Calculated properties

When h-BN-type MgO is calculated with PBEsol, the lowest optical phonon frequency at Γ (imaginary shown as negative) is 288.6 cm⁻¹. We ran LDA on tetragonal SnZnSeTe (P4/mmm, No. 123) and found that its electronic density of states near the Fermi level (within about 0.2 eV) is 0.294 states/eV per atom, its average Fermi velocity is 7.355 10⁵ m/s, its shear modulus (VRH average) is 28.37 GPa, its Young's modulus E in the Hill approximation is 73.82 GPa, its C11 is 110.6 GPa and its C12 is 58.76 GPa. We ran PBE on monoclinic Au2AsPO8 (C2, No. 5) (+1% biaxial strain in the (001) plane) and found that its maximum distance from As to its first-shell neighbors is 1.737 Å and its relative change in the (001) interplanar spacing is -0.868 %. We ran PW91 on trigonal Ga3AlIn2N6 (P31m, No. 157) (+3% uniaxial strain along [1-100], other dimensions held) and found that its mh* (harmonic average over directions) is 0.356 m0. When monoclinic MnAl4O7 (C2/c, No. 15) is calculated with PBE+U, the magnetic moment per atom is 0.0 Bohr magnetons per atom. We ran PBEsol on SrMn2As2 (P-3m1) (+1% biaxial strain in the (0001) plane) (remark: not the ground state) and found that its magnetic moment per atom is 1.0 Bohr magnetons per atom. When orthorhombic VWO5 (Pmm2, No. 25) (+3% biaxial strain in the (001) plane) is calculated with PBE, the maximum distance from V to its first-shell neighbors is 1.800 Å and the relative change in the (001) interplanar spacing is -0.717 %. When rhombohedral ordered AlP0.5As0.5 (R3m, No. 160) is calculated with PBE, the effective mass of electrons is 0.33 m0. We ran LDA on YCoCu (Imma) (remark: doubtful: it includes the strain energy of another functional's geometry) and found that its formation energy is -0.2 eV atom⁻¹. As measured, GaAlO3 (alloy, R-3c) has a band gap of 6.45 eV (film, XPS energy-loss onset). When GaAlO3 (R32) is calculated with PBEsol0, the calculated smallest valence-to-conduction band gap at the same k-point is 6.731 eV. We ran r²SCAN on MnCoPt3Ni3 (P-4m2) (-2.25% biaxial strain in the (001) plane) and found that its electronic density of states near the Fermi level (within about 0.2 eV) is 1.166 states/eV per atom, its spin polarization around the Fermi energy is 16.08 % and its largest local magnetic moment (spin contribution) is 3.557 Bohr magnetons. When orthorhombic CoPd3Ni2 (Amm2, No. 38) is calculated with TPSS, the electronic density of states near the Fermi level (within about 0.2 eV) is 1.354 states/eV per atom, the spin polarization around the Fermi energy is -78.01 % and the largest local magnetic moment (spin contribution) is 2.021 Bohr magnetons.